* InScAl₂O₆ (P2₁/c), -0.5% (001) biaxial strain: GGA-PBE unit-cell parameter a 8.468 Å, b-axis lattice constant 5.111 Å, unit cell dimension c 5.172 Å, density 4.602 g/cc, nearest-neighbor distance averaged over all atoms 1.850 Å, shortest center-to-vertex distance in the O coordination polyhedron 1.775 Å
* WTi₂SnS₈ (C2/m): GGA-PBE unit-cell parameter a 11.75 Å, b-axis lattice constant 6.929 Å, unit cell dimension c 7.447 Å, density 4.238 g/cc, nearest-neighbor distance averaged over all atoms 2.438 Å, lattice angle β of the conventional cell 122.2 °
* alpha-aluminium hydride: GGA-PBE (remark: doubtful) unit-cell parameter a 4.491 Å [measured: a = 4.449, c = 11.804 Å (powder)]
* Sc₂MnFeO₆ (R3): GGA-PBE unit-cell parameter a 5.195 Å, unit cell dimension c 13.99 Å, density 4.519 g/cc, nearest-neighbor distance averaged over all atoms 1.989 Å
* silicon carbide (SiC) (P6₃/mmc), at a pressure of 2 GPa: rev-vdW-DF2 unit-cell parameter a 3.089 Å, unit cell dimension c 6.654 Å, density 2.422 g/cc, nearest-neighbor distance averaged over all atoms 1.783 Å, shortest center-to-vertex distance in the Si coordination polyhedron 1.783 Å, maximum first-shell bond length around silicon 1.783 Å [measured: SiC (phase not stated) at ambient pressure: density = 3.2 g/cm³ (fiber)]
* V3Sb2O8 (P21/c): PBE+U unit-cell parameter a 6.020 Å, b-axis lattice constant 9.174 Å, unit cell dimension c 9.191 Å, lattice angle β of the conventional cell 127.8 °
* CaMg₂Bi₂ (P3̄m1), -0.5% (0001) biaxial strain: GGA-PBEsol unit-cell parameter a 4.710 Å, unit cell dimension c 7.623 Å, density 5.745 g/cc, nearest-neighbor distance averaged over all atoms 2.978 Å, shortest center-to-vertex distance in the Mg coordination polyhedron 2.905 Å, maximum first-shell bond length around magnesium 2.975 Å [measured: unstrained CaMg2Bi2 (Al2CaSi2 type, P-3m1): density = 5.8 g/cm³ (direct density measurement); unstrained CaMg2Bi2 (CaAl2Si2 type, trigonal, P-3m1): a = 4.733, c = 7.678 Å (300 K, neutron powder diffraction)]
* WMoSeTe₃ (P3m1), -2% (0001) biaxial strain: rev-vdW-DF2 unit-cell parameter a 3.408 Å, unit cell dimension c 13.95 Å, density 8.780 g/cc, nearest-neighbor distance averaged over all atoms 2.663 Å, shortest center-to-vertex distance in the Se coordination polyhedron 2.552 Å, maximum first-shell bond length around selenium 2.552 Å
* ScCu₂InO₄ (C2/m), +2% (010) biaxial strain: r2SCAN meta-GGA unit-cell parameter a 11.89 Å, b-axis lattice constant 3.212 Å, unit cell dimension c 5.791 Å, density 5.340 g/cc, nearest-neighbor distance averaged over all atoms 1.934 Å, shortest center-to-vertex distance in the In coordination polyhedron 2.184 Å
* Cd₂OS (P3m1), +3.6% (0001) biaxial strain: GGA-PBEsol unit-cell parameter a 3.969 Å, unit cell dimension c 6.065 Å, density 5.477 g/cc, nearest-neighbor distance averaged over all atoms 2.291 Å, shortest center-to-vertex distance in the Cd coordination polyhedron 2.182 Å, maximum first-shell bond length around cadmium 2.532 Å
* ordered W₀.₅Mo₀.₅ (Ama2): GGA-PBEsol unit-cell parameter a 4.996 Å, b-axis lattice constant 7.099 Å, unit cell dimension c 7.101 Å, density 14.76 g/cc, nearest-neighbor distance averaged over all atoms 2.578 Å, shortest interatomic distance involving W 2.509 Å
* Cu2MgSiO4 (P-3m1): GGA-PBE unit-cell parameter a 2.950 Å, unit cell dimension c 11.67 Å, density 4.599 g/cc, nearest-neighbor distance averaged over all atoms 1.858 Å, shortest center-to-vertex distance in the Si coordination polyhedron 1.918 Å, maximum first-shell bond length around silicon 1.918 Å
* ordered Sn₀.₅Ge₀.₅ (Fmmm), +4.5% (001) biaxial strain: GGA-PBE unit-cell parameter a 5.729 Å, b-axis lattice constant 6.376 Å, unit cell dimension c 10.79 Å, density 6.450 g/cc, nearest-neighbor distance averaged over all atoms 2.793 Å, shortest center-to-vertex distance in the Sn coordination polyhedron 2.901 Å
* bismuth oxyselenide (Bi₂O₂Se) (I4/mmm), -3% [001] uniaxial strain: GGA-PBEsol unit-cell parameter a 3.899 Å, unit cell dimension c 11.78 Å, density 9.804 g/cc, nearest-neighbor distance averaged over all atoms 2.497 Å, shortest center-to-vertex distance in the O coordination polyhedron 2.311 Å, maximum first-shell bond length around oxygen 2.311 Å [measured: unstrained Bi2O2Se (body-centred tetragonal layered, I4/mmm): a = 3.89 Å (X-ray diffraction)]
* Si2GeO6 (C2): GGA-PBE unit-cell parameter a 8.807 Å, b-axis lattice constant 5.005 Å, unit cell dimension c 5.576 Å, density 3.038 g/cc, nearest-neighbor distance averaged over all atoms 1.645 Å, lattice angle β of the conventional cell 90.69 °
* magnesium aluminum oxide (MgAl₂O₄) (Imma), -1.2% (010) biaxial strain: GGA-PBE unit-cell parameter a 5.640 Å, b-axis lattice constant 5.817 Å, unit cell dimension c 8.024 Å, density 3.589 g/cc, nearest-neighbor distance averaged over all atoms 1.849 Å, shortest center-to-vertex distance in the O coordination polyhedron 1.790 Å [measured: unstrained MgAl2O4 (spinel, Fd-3m): density = 3.59 g/cm³ (ceramic)]
* cubic sodium thioantimonate: GGA-PBEsol unit-cell parameter a 7.101 Å, density 2.958 g/cc, nearest-neighbor distance averaged over all atoms 2.566 Å, shortest center-to-vertex distance in the Na coordination polyhedron 2.915 Å, maximum first-shell bond length around sodium 2.915 Å [measured: a = 7.191 Å (powder XRD)]
* Hf₂TiO₆ (I4/mmm): GGA-PBEsol unit-cell parameter a 3.508 Å, unit cell dimension c 14.88 Å, density 9.083 g/cc, nearest-neighbor distance averaged over all atoms 2.138 Å, shortest center-to-vertex distance in the Ti coordination polyhedron 2.119 Å, maximum first-shell bond length around titanium 2.119 Å
* hexagonal lanthanum(III) oxide (P3̄m1), -3% (0001) biaxial strain: GGA-PBEsol unit-cell parameter a 3.788 Å, unit cell dimension c 6.269 Å, density 6.946 g/cc, nearest-neighbor distance averaged over all atoms 2.374 Å, shortest center-to-vertex distance in the La coordination polyhedron 2.299 Å, maximum first-shell bond length around lanthanum 2.676 Å [measured: unstrained La2O3 (P-3m1): density = 6.51 g/cm³ (approximate); unstrained La2O3 (hexagonal, P-3m1): a = 3.945, c = 6.151 Å]
* Ba₂HfZrO₆ (Fm3̄m): GGA-PBEsol unit-cell parameter a 8.345 Å, density 7.319 g/cc, nearest-neighbor distance averaged over all atoms 2.253 Å, shortest center-to-vertex distance in the Ba coordination polyhedron 2.950 Å, maximum first-shell bond length around barium 2.950 Å
* TiMoN (Imma), +0.5% [010] uniaxial strain: GGA-PBEsol unit-cell parameter a 4.142 Å, b-axis lattice constant 4.275 Å, unit cell dimension c 8.007 Å, density 7.396 g/cc, nearest-neighbor distance averaged over all atoms 2.023 Å, shortest center-to-vertex distance in the N coordination polyhedron 1.989 Å
* C15 ThRu₂: r2SCAN meta-GGA unit-cell parameter a 7.634 Å, density 12.96 g/cc, nearest-neighbor distance averaged over all atoms 2.854 Å, shortest center-to-vertex distance in the Th coordination polyhedron 3.165 Å, maximum first-shell bond length around thorium 3.306 Å [measured: a = 7.651 Å]
* WMo₂N₃ (C2/m), ordered, space group C2/m, 50% unlike pairs: r2SCAN meta-GGA unit-cell parameter a 12.45 Å, b-axis lattice constant 2.846 Å, unit cell dimension c 7.556 Å, density 11.52 g/cc, nearest-neighbor distance averaged over all atoms 2.169 Å, lattice angle β of the conventional cell 115.9 °
* W2Mo8Ru4Co (P42/mnm): GGA-PBE unit-cell parameter a 9.546 Å, unit cell dimension c 4.940 Å